Simulation summary

Formula & Space group & Theory & Remark & Result & measured \\
\hline
Li$_2$SiO$_3$ & Cc & r2SCAN & - & net magnetic moment 0.0 μB per atom & - \\
Hf$_2$TaN$_3$ & P6$_3$/mmc & r2SCAN & - & net magnetic moment 0.0 μB per atom & - \\
CaSc$_2$I$_6$ & P312 & r2SCAN+rVV10 & - & largest atomic moment 0.44 μB; magnetisation 0.00 T & - \\
RbAgUSe$_3$ & Cmcm & PBE & - & theoretical band gap 0.0 eV & - \\
MnMoO$_4$ & I4$_1$/a & HSE06 & - & net magnetic moment 0.0 μB per atom & - \\
KLuHf2O6 & P21/m & PBE & - & theoretical band gap 4.3 eV & - \\
4H-Ge & - & HSE06 & - & theoretical least direct gap 0.57 eV & - \\
Ce2Rh3PtSi4 & Ibam & r2SCAN & - & density 8.77 g/cm³; energy above competing phases 32 meV/atom; cohesive energy 5.97 eV/atom; states at Fermi level 0.76 per eV per atom & - \\
Sr$_2$Mn$_2$O$_5$ & Cmcm & r2SCAN+U & - & formation energy -2.5 eV per atom & - \\
PbU$_2$O$_4$Cl$_4$ & P2$_1$/m & r2SCAN+rVV10 & - & volume 22 Å³ per atom & - \\
Sm$_3$Bi$_2$Te$_3$ & P6$_3$/mcm & PBE & 4f levels left out & theoretical band gap 0.0 eV & - \\
SrCdPF & P4/nmm & r2SCAN & - & energy above competing phases 39 meV/atom & - \\
Mn$_2$NiZnSb & P$\bar{6}$m2 & r2SCAN & - & formation energy -0.2 eV per atom & - \\
La$_2$Pd$_2$In & P4/mbm & PBE & - & formation energy -0.8 eV per atom & - \\
NdTe & Fm-3m & r2SCAN & - & formation energy -1.7 eV per atom & formation enthalpy = -72 kcal/mol (298 K) \\
GdRuSiH & P4/nmm & r2SCAN & - & density 7.83 g/cm³; energy above competing phases 44 meV/atom; cohesive energy 5.15 eV/atom; states at Fermi level 0.36 per eV per atom & - \\
Cs$_2$LiCu$_3$F$_{12}$ & R$\bar{3}$m & r2SCAN & - & net magnetic moment 0.0 μB per atom & - \\
SrCo$_3$Ga$_2$ & P6/mmm & r2SCAN & - & density 6.89 g/cm³; energy above competing phases 236 meV/atom; cohesive energy 3.67 eV/atom; states at Fermi level 0.61 per eV per atom & - \\
CsAs$_2$F$_7$ & C2/m & r2SCAN & - & volume 18 Å³ per atom & - \\
PbMg$_2$I$_6$ & P$\bar{3}$1m & HSE06+D3 & - & theoretical least direct gap 3.75 eV; density 5.28 g/cm³; energy above competing phases 17 meV/atom & - \\
RbAlC$_4$ & P6$_2$22 & r2SCAN & - & density 1.54 g/cm³; energy above competing phases 349 meV/atom; cohesive energy 5.55 eV/atom & - \\
TlBiO$_2$ & P2$_1$/m & r2SCAN+rVV10 & - & density 9.23 g/cm³; cohesive energy 3.75 eV/atom & - \\
YMo(BO$_3$)$_2$ & R$\bar{3}$ & r2SCAN+U & - & volume 11 Å³ per atom & - \\
CsCuHgS2 & I-4m2 & r2SCAN & - & net magnetic moment 0.0 μB per atom & - \\
Mn15AlO24 & R-3 & r2SCAN+U & - & largest atomic moment 3.41 μB; magnetisation 1.67 T; lead of parallel spins over the best other order 13 meV per magnetic atom & - \\
Ba$_2$Zn$_3$Sn & P6/mmm & r2SCAN & - & density 5.38 g/cm³; cohesive energy 2.34 eV/atom; states at Fermi level 0.72 per eV per atom & - \\
Cs3LiSn4 & P-1 & r2SCAN & - & volume 45 Å³ per atom & - \\
Mn$_3$SbN & P$\bar{4}$m2 & r2SCAN & - & largest atomic moment 3.78 μB; magnetisation 0.00 T; size of the spin polarisation at Fermi level 0.0 %; lead of parallel spins over the best other order -337.7 meV per magnetic atom & Mn3SbN (T1 tetragonal (c/a > 1), P4/mmm): ordered moment = 4.3 μB (for Mn, Mn(I,II) sites, total moment, neutron diffraction) \\
Rb$_2$PaTaSe$_6$ & P6$_3$mc & HSE06 & - & theoretical band gap 0.4 eV & - \\
Sc$_2$GeF$_8$ & Pm & r2SCAN+rVV10 & - & density 2.91 g/cm³; energy above competing phases 45 meV/atom; cohesive energy 5.46 eV/atom & - \\
Li$_7$Sn$_3$ & P2$_1$/m & r2SCAN & - & volume 18 Å³ per atom & volume = 18.36 Å³/atom (diffraction) \\
KIrTe$_2$S$_6$ & P$\bar{3}$ & r2SCAN & - & theoretical least direct gap 1.39 eV & - \\